Computed values

Task: estimate the SOGGA result for Au7In2Ga2 (C2/m) (pressure: 15 GPa).
Answer: density of states within about 0.4 eV of the Fermi energy 0.277 states/eV per atom

Task: estimate the DFT (r2SCAN) result for SrAg2CuF8 (I-4).
Answer: V/N 13.2 Å3/atom

Task: estimate the PET-OMat-S (machine-learned potential) result for FeAu (P4/mmm).
Answer: GH 39.69 GPa, polycrystalline Young's modulus (Hill) 108.5 GPa, second-order elastic constant C11 178.1 GPa, second-order elastic constant C12 105.7 GPa, second-order elastic constant C13 120.2 GPa and second-order elastic constant C33 175.4 GPa

Task: estimate the MACE-MPA-0 (machine-learned potential) result for Mg2Sc6O (Fm-3m) (-3.6% biaxial strain in (001), no Poisson relaxation).
Answer: E_strained − E_unstrained 27.32 meV atom⁻¹ and ⟨σ∥⟩ (tension positive) -6.153 GPa

Q: What does hybrid DFT (HSE06) give for Hg5MgS3Se3 (P3m1)?
A: The calculated bandgap is 0.32 eV.

Q: What does DFT (r2SCAN) give for LaAgGa (P63/mmc)?
A: The density of states within about 0.2 eV of the Fermi energy is 0.898 states/eV per atom.

Task: estimate the r2SCAN+D3(BJ) result for La4SiGeBr4 (P2/m) (+2.4% shear deformation between [100] and [010]).
Answer: E_strained − E_unstrained 1.493 meV atom⁻¹ and shearing stress 0.592 GPa

Task: estimate the MACE-MPA-0 (machine-learned potential) result for MnRh5Ag2 (I4/mmm) (remark: not the ground state).
Answer: GH 69.30 GPa, polycrystalline Young's modulus (Hill) 181.7 GPa, second-order elastic constant C11 225.5 GPa, second-order elastic constant C12 145.1 GPa, second-order elastic constant C13 119.9 GPa and second-order elastic constant C33 220.2 GPa

Task: estimate the TPSS result for Co2ZrSi2 (I4/mmm) (ε = -3% along [100], all other strain components zero).
Answer: density of states within about 0.2 eV of the Fermi energy 0.445 states/eV per atom

Q: What does hybrid DFT (HSE06) give for fluorite-type PtSn2 ((111) in-plane biaxial strain of -0.75%)?
A: The density of states within about 0.2 eV of the Fermi energy is 0.272 states/eV per atom, the ⟨vF⟩ is 10.47 10⁵ m/s, the E_strained − E_unstrained is 1.249 meV atom⁻¹ and the ⟨σ∥⟩ (tension positive) is -1.115 GPa.

Q: What does DFT (PBEsol) give for ikunolite (Bi4S3) (R-3m)?
A: The calculated bandgap is 0.00 eV.

Task: estimate the optB88-vdW+SOC result for Co4Ga (I4/m) (-3.6% biaxial strain in the (001) plane).
Answer: density of states within about 0.2 eV of the Fermi energy 1.364 states/eV per atom, maximum site-projected spin moment 1.237 μ_B and largest absolute orbital contribution to an atom's magnetic moment 0.065 μ_B

Q: What does HSE06+D3 give for C6H7FO3 (P1) (pressure: 2 GPa)?
A: The electron effective mass m* is 2.06 m_e.

Task: estimate the DFT (r2SCAN) result for Au5CoCu4Bi2 (Cm) (remark: not the ground state).
Answer: net magnetization 0.16 μ_B/atom

Task: estimate the MACE-MPA-0 (machine-learned potential) result for Fe5Co5PtNi (Imm2).
Answer: formation enthalpy -0.04 eV atom⁻¹

Q: What does DFT-LDA give for NaP3O8 (C2/m)?
A: The V/N is 10.2 Å3/atom.

Q: What does PET-OMAD-S (machine-learned potential) give for Ta4Pt5Pd (P4/mmm)?
A: The V/N is 15.7 Å3/atom.

Task: estimate the DFT (PBEsol) result for Ca2Mg2SiGe (Pmc2_1).
Answer: V/N 22.5 Å3/atom

Q: What does PET-OMat-S (machine-learned potential) give for K2SnI6 (P21/c)?
A: The lowest optical-branch frequency at the BZ center (negative for an imaginary mode) is 18.53 cm⁻¹.

Q: What does hybrid DFT (HSE06) give for CaCo2Pb2 (I4/mmm)?
A: The V/N is 21.1 Å3/atom.

Task: estimate the vdW-DF2 result for TiTa2MoO6 (R3).
Answer: net magnetization 0.19 μ_B/atom

Q: What does PBEsol+SOC give for CoNiCu (I4mm)?
A: The density of states within about 0.2 eV of the Fermi energy is 0.943 states/eV per atom, the maximum site-projected spin moment is 1.645 μ_B and the largest absolute orbital contribution to an atom's magnetic moment is 0.082 μ_B.

Task: estimate the DFT (r2SCAN) result for Ni3Ag3Ga2 (Pmmm).
Answer: ρ_calc 9.615 g/cm3, mean nearest-neighbour (NN) spacing 2.606 Å, cell parameter a 3.871 Å, b 3.877 Å, unit-cell edge length c 7.354 Å and average nearest-neighbor distance at the 12-coordinate Ag site 2.715 Å

Measurements on Bi2O3 (alpha, monoclinic, P21/c) find a = 5.849, b = 8.164, c = 7.504 Å (300 K, synchrotron powder XRD, on the paper's own axes). Measurements on unstrained Bi2O3 (α, P21/c) find a density of 9.2 g/cm³ (directly measured density).
Q: What does DFT (r2SCAN) give for alpha-Bi2O3 (P21/c) (+4.5% biaxial strain in the (001) plane)?
A: The cell parameter a is 6.146 Å, the b is 8.549 Å, the unit-cell edge length c is 7.442 Å, the ρ_calc is 8.694 g/cm3, the mean nearest-neighbour (NN) spacing is 2.152 Å and the shortest bond length from Bi to its first coordination sphere is 2.121 Å.